First-principles data

formula & space group & case & method & remark & result & observed \\
\hline
HCoOCl & P63mc & (11-20) surface, 6.6 Å film & PBEsol & doubtful: the gap is so narrow that the bands may be crossed or inverted & calculated band gap E_g 0.1 eV & - \\
monoclinic Sr₂Cr₃As₂O₂ & C2 & - & HSE06 & - & DOS within ~0.4 eV of E_F 0.222 states/eV per atom; DOS spin polarization near E_F 17.85 %; max. atomic spin moment m_s 3.465 μ_B & Sr2Cr3As2O2 (I4/mmm): ordered moment = 2.19 μB (for Cr, 4 K, neutron powder diffraction) \\